compound; space group; case; theory; remark; result; lab value
Co3NiSi4; R3; under 4 GPa pressure; PBEsol; -; V/N 10.5 Å^3/atom; -
zinc-blende ZnS; F-43m; +2% uniaxial strain along [111]; PW91; -; "ΔE vs. the undeformed cell 2.552 meV/atom; σ (uniaxial, tension positive) 2.245 GPa"; -
perovskite barium stannate; -; uniaxial strain ε = +1.5% along [110]; rigid-ion Morse (force field); without LO-TO splitting; ω_max(Γ) 672 1/cm; BaSnO3 (cubic perovskite, Pm-3m): highest zone-centre phonon = 723 cm⁻¹ (single crystal, LO3 mode, flux-grown, far-IR spectroscopy)
lead metaantimonate; P-31m; biaxial ε∥ = +2.4%, (10-10) plane; PBEsol; -; static k value 21.2; -
SnCuO2; P4mm; -; PBE+D3(BJ); -; V/N 15.3 Å^3/atom; -
nickel dioxide; -; sheet; PBEsol; -; lowest zone-centre optic mode frequency (negative when imaginary) 500.9 1/cm; -
VSeTe; P-6m2; P-6m2-type order, 5% pairs of dissimilar atoms; PBE+D3(BJ); -; E_f -0.47 eV/atom; -
PtAg3; Cmmm; -; PBEsol; -; "average DOS within approximately ±0.2 eV of the Fermi level 0.324 states/eV per atom; Fermi-surface average of vF 9.918 10⁵ m/s"; -
InAlSb2; I-42d; -; PBEsol; -; V/N 31.8 Å^3/atom; -
Rh6PbGe; P-6m2; -; SevenNet-0 (machine-learned potential); -; "C11 148.6 GPa; C12 242.7 GPa; C13 150.5 GPa; C33 253.6 GPa; C44 -7.47 GPa"; -
Mg3Zn3S5Se; P3m1; -; PET-OMAD-S (machine-learned potential); -; E_f -0.98 eV/atom; -
MoSeTe; P-6m2; -; rev-vdW-DF2; -; bulk modulus B0 45 GPa; -
CdIn2SiO6; I4/m; on the lattice of MgIn2SiO6; r2SCAN; -; calculated Eg 0.80 eV; -
Hf5C2Ge2Sn; R3m; -; PET-MAD-S 1.6 (machine-learned potential); -; V/N 20.5 Å^3/atom; -
trigonal tellurium; -; -; r2SCAN; -; V/N 35.7 Å^3/atom; volume = 33.99 Å³/atom (diffraction)
InGaP2; P3m1; -; PBE; -; lowest zone-centre optic mode frequency (negative when imaginary) 62.20 1/cm; -
FePtNi2; Pmmm; biaxial ε∥ = +2.4%, (001) plane; LDA; -; total magnetic moment per atom 1.05 μ_B/atom; -
titanium monosilicide; Cmmm; uniaxial strain ε = +1.6% along [001]; LDA (VWN); -; calculated Eg 0.00 eV; unstrained TiSi (Pnma): band gap = 0 eV (metallic, no gap)
Li4Cu2GeSb; P-4m2; +3.6% biaxial strain in the (100) plane, other dimensions held; PBE; -; calculated Eg 0.00 eV; -
Sr2TiRuO6; P4/mmm; under 1.5 GPa pressure; AM05; -; "average DOS within approximately ±0.2 eV of the Fermi level 0.383 states/eV per atom; spin polarization around the Fermi energy 9.13 %; highest spin magnetic moment among all atomic sites 0.171 μ_B"; -
ScSbSe2Te; -; sheet; PBEsol; without LO-TO splitting; ω_max(Γ) 255 1/cm; -
CdZnO2; R3m; +1% uniaxial strain along [0001]; B3LYP; -; calculated Eg^dir 1.683 eV; -
MnNi3; P4/mmm; +1.6% strain along the [001] axis, no transverse cell relaxation; PBE; -; "highest spin magnetic moment among all atomic sites 2.979 μ_B; ΔE vs. the undeformed cell 2.113 meV/atom; σ (uniaxial, tension positive) 3.751 GPa"; unstrained MnNi3 (Pm-3m): ordered moment = 3.15 μB (for Mn, atomically ordered alloy, approximate value)
AlBSb2; -; sheet; PBE+D3(BJ); -; electron affinity 4.10 eV; -